[DFT-r2SCAN] B2 MnNi: K_0 = 152 GPa
[DFT-r2SCAN] Ba₂Sc₂O₅ (space group Pbam): shear modulus = 54 GPa, modulus of elasticity in tension = 138 GPa
[DFT-r2SCAN] Ba₂Ta₅Nb₉WO₃₂ (space group P1): ΔE_f = -2.91 eV/atom
[r2SCAN+U] WMoO₂(OH)₂ (space group P1̄): theoretical density = 6.79 g/cm³, formation energy with respect to competing phases = 96 meV/atom
[DFT-r2SCAN] K₂MgFe(CN)₆ (space group P2₁/c): total magnetic moment per atom = 0.00 μB per atom
[DFT-r2SCAN] ScC (space group Pmmn): shear modulus = 97 GPa, modulus of elasticity in tension = 241 GPa
[DFT-HSE06] KMn₂FeO₆ (space group C2/m), temperature: 300 (remark: without scattering by spins): largest eigenvalue of the κ_l tensor at 300 K (HSE06 + BTE) = 14.06 W/(m K), HSE06-BTE average κ_lat at 300 K with no isotope scattering = 9.89 W/(m K), a-axis lattice thermal conductivity at 300 K (BTE, HSE06) = 14.06 W/(m K), lattice thermal conductivity along the b axis at 300 K from the Boltzmann transport equation with HSE06 = 13.84 W/(m K), lattice part of the thermal conductivity parallel to c at 300 K (Boltzmann transport theory, HSE06 hybrid DFT) = 2.45 W/(m K)
[DFT-r2SCAN] Hf2InC MAX phase (space group P63/mmc): calculated band gap E_g = 0.00 eV [expt.: band gap 0 eV (211 MAX phase, a metal, no gap)]
[DFT-r2SCAN] CdGaF₅ (space group C2/c): ε_∞ (r2SCAN) = 2.25
[perturbation theory (r2SCAN)] TiAuGa (space group F4̄3m), temperature: 300, bands: hse06, carriers: holes, doping: 19: ε_∞ used in AMSET = 22.3
[r2SCAN+D4] Hg₃O₂ (space group R32): cell volume per atom = 19.0 A^3/atom
[DFT-r2SCAN] Ag₃GaAl₅ (space group P3m1): shear modulus = 30 GPa, modulus of elasticity in tension = 82 GPa
[DFT-r2SCAN] Pt₂SnO₆ (space group P3̄1m): shear modulus = 96 GPa, modulus of elasticity in tension = 249 GPa
[PBEsol, with independent particles] Ti3Re6Al (space group Amm2), gap: HSE06, wavelength: 365, period: 100, width: 30, height: 150: thin-film refractive index (n) at λ = 365 nm = 3.94, 365 nm k value of the film = 3.79
[DFT-r2SCAN] LiHf₃N₄ (space group Pm3̄m): total magnetic moment per atom = 0.00 μB per atom
[DD-r2SCANH with spin-orbit coupling] Cd₂GaF₇ (space group Pnma): offset of the lowest direct gap above the band gap computed with DD-r²SCANH = 0.07 eV
[DFT-r2SCAN] ternary skutterudite Co₂Ge₃Te₃: theoretical density = 7.20 g/cm³, formation energy with respect to competing phases = -39 meV/atom, cohesive energy = 3.63 eV/atom
[phonons at Γ and the response to a field (r2SCAN)] corundum-type In2O3 (space group R-3c), temperature: 900, bands: hse06, carriers: electrons, doping: 19: AMSET input static dielectric constant ε_0 = 12.1, effective polar optical phonon energy = 68 meV
[DFT-r2SCAN] In3AlGeSiAs4 (space group Cm): ε_∞ (r2SCAN) = 11.92
[anisotropic Eliashberg theory in PBEsol] Ti₄SiC₃ MAX phase: superconducting transition temperature from anisotropic Eliashberg theory = 0.6 K
[DFT-r2SCAN] HfZrAl5Si (space group Pmma): cell volume per atom = 16.9 A^3/atom
[DFT-r2SCAN] Ga₂GeO₅ (space group P1̄), temperature: 300: κ_L along c at 300 K (r2SCAN-BTE) = 10.48 W/(m K)
[DFT-r2SCAN] fluorite-type PtSn₂: ΔE_f = -0.45 eV/atom
[r2SCAN+rVV10] Cs₂NaNi₃RhTe₆ (space group R3̄m): cell volume per atom = 28.6 A^3/atom
[DFT-r2SCAN] Ta2MoTc2 (space group Cmmm): theoretical density = 13.66 g/cm³, formation energy with respect to competing phases = 37 meV/atom, cohesive energy = 7.24 eV/atom, DOS at the Fermi level = 0.26 per eV per atom
[DFT-r2SCAN] WB (space group P6̄m2): K_0 = 302 GPa [expt.: WB (I41/amd): bulk modulus 381 GPa (powder, radial X-ray diffraction in a diamond anvil cell to 36 GPa)]
[GIPAW in r2SCAN-L, on the structure from r2SCAN] LaBiHf2O7 (space group Cc), element: O: mean oxygen-17 NMR chemical shift = 342 ppm, greatest oxygen-17 NMR shielding span = 295 ppm
[r2SCAN+rVV10] In₄PH₄I₅ (space group P2): K_0 = 13 GPa
[r2SCAN+U] CdZn₃Ni₄Pd₂Pt₂O₁₆ (space group C2), temperature: 300, grain: 50: r2SCAN+U BTE 4ph share of heat-carrying phonon scattering at T = 300 K = 3.5 %, mean free path at which the normalized cumulative κ_ph reaches 0.5 at 300 K in r²SCAN+U BTE calculations = 212.9 nm, fraction of bulk lattice thermal conductivity retained at a grain size of 50 nm (300 K, r2SCAN+U) = 27 %
[B3LYP, of the electrons alone, at long wavelengths] MgAu₂O₄ (space group I4₁/a): birefringence Δn = 0.360, refr. index = 2.472
[DFT-r2SCAN] Hf2O (space group Pnnm): shear modulus = 119 GPa, modulus of elasticity in tension = 294 GPa
[DFT-r2SCAN] Si₁₆BC₁₄N (space group P1), (100) surface plane (remark: may be polar): surface formation energy = 3.02 J/m2